{"formula": "Ag₂BeSiO₄", "sg": "P1, triclinic", "xc": "r²SCAN", "atomic volume [Å^3/atom]": 11.2}
{"formula": "SrSc₂S₄", "sg": "Pnma, orthorhombic", "xc": "r²SCAN+rVV10", "atomic volume [Å^3/atom]": 21.5, "experiment": "volume = 21.44 Å³/atom (diffraction)"}
{"formula": "Rb₂NaIn₃Te₆", "sg": "P3̄m1, trigonal", "xc": "r²SCAN+rVV10", "atomic volume [Å^3/atom]": 33.3}
{"formula": "Zr₂(BO₄)(PO₄)", "sg": "I4̄m2, tetragonal", "xc": "r²SCAN", "atomic volume [Å^3/atom]": 10.2}
{"formula": "CdB₄N₄", "sg": "P6̄m2, hexagonal", "xc": "r²SCAN", "atomic volume [Å^3/atom]": 11.7}
{"formula": "Na₄Ca₂LaN₂", "sg": "P3̄m1, trigonal", "xc": "vdW-DF-cx", "atomic volume [Å^3/atom]": 28.3}
{"formula": "Ba₂CuReN₄", "sg": "P2₁/m, monoclinic", "xc": "r²SCAN", "atomic volume [Å^3/atom]": 17.4}
{"formula": "PdPtBe₂", "sg": "Fm3̄m, cubic", "xc": "r²SCAN", "atomic volume [Å^3/atom]": 11.2}
{"formula": "KP₃", "sg": "R3, rhombohedral", "xc": "HSE", "atomic volume [Å^3/atom]": 32.4}
{"formula": "Ho₈Bi₃O₈Te", "sg": "C2/m, monoclinic", "xc": "r²SCAN", "atomic volume [Å^3/atom]": 19.5}
{"formula": "O₂F₂", "sg": "C2, monoclinic", "xc": "HSEsol", "atomic volume [Å^3/atom]": 20.2}
{"formula": "Sb2OSe2", "sg": "C2/m", "xc": "r²SCAN+rVV10", "atomic volume [Å^3/atom]": 24.0}
{"formula": "Y₃SnB", "sg": "Pm3̄m, cubic", "xc": "GGA-PBEsol", "atomic volume [Å^3/atom]": 24.4}
{"formula": "W2IrB6", "sg": "Cmcm", "xc": "r²SCAN", "atomic volume [Å^3/atom]": 9.4}
{"formula": "AgCuO₂", "sg": "C2/m, monoclinic", "xc": "HSE", "atomic volume [Å^3/atom]": 13.2, "experiment": "AgCuO2 (R-3m): volume = 12.39 Å³/atom (diffraction)"}
{"formula": "NaCa3Nb4O12", "sg": "Pm", "xc": "r²SCAN", "atomic volume [Å^3/atom]": 12.1}
{"formula": "Sr₂B₆O₁₁", "sg": "P1̄, triclinic", "xc": "r²SCAN+rVV10", "atomic volume [Å^3/atom]": 12.7}
{"formula": "CuCdAlTe₃", "sg": "Cm, monoclinic", "xc": "r²SCAN+rVV10", "atomic volume [Å^3/atom]": 29.4}
{"formula": "MgSb₂I₂", "sg": "P3̄m1, trigonal", "xc": "r²SCAN+rVV10", "atomic volume [Å^3/atom]": 35.3}
{"formula": "Zn₂SiF₆", "sg": "Pa3̄, cubic", "xc": "HSE", "atomic volume [Å^3/atom]": 15.0}
{"formula": "CaV₂O₆", "sg": "C2/m, monoclinic", "xc": "r²SCAN+U", "atomic volume [Å^3/atom]": 14.2}
{"formula": "CuPS", "sg": "Pnma, orthorhombic", "xc": "r²SCAN+rVV10", "atomic volume [Å^3/atom]": 17.1}
{"formula": "Sc₂TlC", "sg": "P6₃/mmc, hexagonal", "xc": "GGA-PBEsol", "atomic volume [Å^3/atom]": 18.1}
{"formula": "MoTe2", "sg": "P21/m", "xc": "vdW-DF-cx", "atomic volume [Å^3/atom]": 24.9, "experiment": "MoTe2 (P63/mmc): volume = 24.96 Å³/atom (diffraction)"}
{"formula": "Mg₂ZnSb₂", "sg": "P3m1, trigonal", "xc": "r²SCAN", "atomic volume [Å^3/atom]": 24.7}
{"formula": "K₄Cu₃Zn₄Ge₃As₁₃", "sg": "R3, rhombohedral", "xc": "r²SCAN", "atomic volume [Å^3/atom]": 21.9}
{"formula": "ReRuAl", "sg": "P4mm, tetragonal", "xc": "r²SCAN", "atomic volume [Å^3/atom]": 13.8}
{"formula": "BeSiO₃", "sg": "R3̄c, rhombohedral", "xc": "HSE", "atomic volume [Å^3/atom]": 7.2}
{"formula": "TaAs2S2", "sg": "R-3m", "xc": "r²SCAN+rVV10", "atomic volume [Å^3/atom]": 21.6}
{"formula": "NiIr₂", "sg": "Pnma, orthorhombic", "xc": "r²SCAN", "atomic volume [Å^3/atom]": 13.2}
{"formula": "Ag3Sn2Si3P6", "sg": "I-43m", "xc": "HSEsol", "atomic volume [Å^3/atom]": 19.5, "experiment": "volume = 19.60 Å³/atom (diffraction)"}
{"formula": "LiTiO(PO4)", "sg": "Pnma", "xc": "r²SCAN+rVV10", "atomic volume [Å^3/atom]": 10.5, "experiment": "volume = 10.67 Å³/atom (diffraction)"}